Computed values

compound	space group	case	experiment	functional	result
BaCaTi2O6	Amm2	-	-	AM05	calculated maximum gap around the Fermi energy 2.180 eV; calculated gap between the highest occupied and lowest unoccupied levels 2.180 eV
Bi2O2Se	I4/mmm, #139	bismuth-site lead, doped with 25% lead	-	DFT-PBE	calculated maximum gap around the Fermi energy 0.775 eV; calculated gap between the highest occupied and lowest unoccupied levels 0.000 eV
Bi2Sb2S3Se3	Cm, #8	neutral antimony-on-sulfur antisite (site 2 of 3), simulation box of 30 atoms	-	PBEsol+D3	calculated maximum gap around the Fermi energy 0.266 eV; calculated gap between the highest occupied and lowest unoccupied levels 0.000 eV
Zn2SSe	P-4m2, #115	zinc-site manganese, doped with 25% manganese	-	revPBE	calculated maximum gap around the Fermi energy 1.114 eV; calculated gap between the highest occupied and lowest unoccupied levels 1.114 eV
Ga2Se2S	P1	-	-	HSEsol	calculated maximum gap around the Fermi energy 1.926 eV; calculated gap between the highest occupied and lowest unoccupied levels 1.926 eV
cinnabar-type HgSe	P3121	neutral Se-on-Hg antisite, 24-atom cell	undoped HgSe (F-43m): band gap = 0.0 eV (zero-gap material)	HSE06@PBE	calculated maximum gap around the Fermi energy 0.792 eV; calculated gap between the highest occupied and lowest unoccupied levels 0.792 eV
ScAl2N3	P-3m1	C substituting for N (next to 1 Al and 4 Sc), 1 in 18	-	HSE03	calculated maximum gap around the Fermi energy 2.491 eV; calculated gap between the highest occupied and lowest unoccupied levels 0.000 eV; largest local spin magnetic moment μ_spin 0.311 μ_B
Si4O7N	P1, #1	mid pair	-	HSE06@PBE	calculated maximum gap around the Fermi energy 3.409 eV; calculated gap between the highest occupied and lowest unoccupied levels 2.571 eV; total spin moment ms of the cell 2 μ_B; largest local spin magnetic moment μ_spin 0.289 μ_B
Y3Sc3InN7	R3m, #160	scandium-site gallium (site 2 of 3), substitution level 1/9	-	DFT-PBE	calculated maximum gap around the Fermi energy 0.507 eV; calculated gap between the highest occupied and lowest unoccupied levels 0.507 eV
beta-Si3N4	P6_3/m, #176	nitrogen-site oxygen (site 2 of 2), substitution level 1/16	undoped Si3N4 (amorphous): band gap = 5.0 eV (stoichiometric)	DFT-PBEsol	calculated maximum gap around the Fermi energy 3.516 eV; calculated gap between the highest occupied and lowest unoccupied levels 0.000 eV
GeSi3	P-3m1	-	-	revTPSS	calculated maximum gap around the Fermi energy 0.337 eV; calculated gap between the highest occupied and lowest unoccupied levels 0.337 eV
BiSbSe2Te	-	neutral selenium-on-tellurium antisite (next to 2 Bi and 4 Sb) in a sheet, simulation box of 20 atoms	-	PBE0@PBE	calculated maximum gap around the Fermi energy 1.624 eV; calculated gap between the highest occupied and lowest unoccupied levels 1.624 eV
SiGe	Imm2, #44	germanium-site antimony, biaxial ε∥ = +1.2% on (110), doping level 1/16	Si0.5Ge0.5 (alloy, amorphous): optical gap = 1.45 eV (film, hydrogenated a-Si,Ge:H, about 50 at.% Ge, glow discharge, Tauc plot)	DFT-PBE	calculated maximum gap around the Fermi energy 0.426 eV; calculated gap between the highest occupied and lowest unoccupied levels 0.000 eV
Ruddlesden–Popper Sr3Ti2O7	I4/mmm	-	band gap = 3.2 eV (layered perovskite)	DFT-PBEsol	calculated maximum gap around the Fermi energy 1.891 eV; calculated gap between the highest occupied and lowest unoccupied levels 1.891 eV
CuBi2LaSe5	P3m1, #156	selenium-site antimony (site 5 of 5), substitution level 1/20	-	HSEsol	calculated maximum gap around the Fermi energy 0.453 eV; calculated gap between the highest occupied and lowest unoccupied levels 0.000 eV
Pb4Zn2SeTe5	Pm	-	-	HSE03	calculated maximum gap around the Fermi energy 0.860 eV; calculated gap between the highest occupied and lowest unoccupied levels 0.860 eV
NaYF4	R-3m, #166	fluorine-site oxygen (10-fold site), doped with 6.25% oxygen	-	DFT-PBE	calculated maximum gap around the Fermi energy 5.403 eV; calculated gap between the highest occupied and lowest unoccupied levels 0.967 eV
Cd3ZnSeTe3	R3m, #160	tellurium-site antimony (next to 1 Cd and 3 Zn), substitution level 1/12	-	DFT-HSE06	calculated maximum gap around the Fermi energy 1.115 eV; calculated gap between the highest occupied and lowest unoccupied levels 0.000 eV
beta-NaFeO2-type MgSiN2	-	silicon-site boron, doped with 25% boron	undoped MgSiN2 (wurtzite-type superstructure, orthorhombic, Pna21): band gap = 5.6 eV (powder, X-ray absorption and emission spectroscopy)	HSE06+D3(BJ)	calculated maximum gap around the Fermi energy 4.282 eV; calculated gap between the highest occupied and lowest unoccupied levels 0.000 eV; total spin moment ms of the cell 1 μ_B; largest local spin magnetic moment μ_spin 0.313 μ_B
NaLiAg2Cl4	Pmm2	Cd substituting for Li, 1 in 4	-	DFT-PBEsol	calculated maximum gap around the Fermi energy 1.218 eV; calculated gap between the highest occupied and lowest unoccupied levels 0.000 eV
In2TeSe	P6_3mc, #186	indium-site cadmium (next to 1 In and 3 Se), substitution level 1/16	-	HSEsol	calculated maximum gap around the Fermi energy 0.426 eV; calculated gap between the highest occupied and lowest unoccupied levels 0.000 eV
MgScGaO4	Imma, #74	neutral vacancy on the oxygen sublattice (next to 2 Ga, 1 Mg and 1 Sc), simulation box of 28 atoms	-	DFT-r2SCAN	calculated maximum gap around the Fermi energy 2.789 eV; calculated gap between the highest occupied and lowest unoccupied levels 2.789 eV
Cd4ZnS3Se2	Cm, #8	-	-	DFT-HSE06	calculated maximum gap around the Fermi energy 1.592 eV; calculated gap between the highest occupied and lowest unoccupied levels 1.592 eV
InSb3S6	Cm	neutral S-on-Sb antisite (site 2 of 3), 30-atom cell	-	r²SCAN+D4	calculated maximum gap around the Fermi energy 0.317 eV; calculated gap between the highest occupied and lowest unoccupied levels 0.000 eV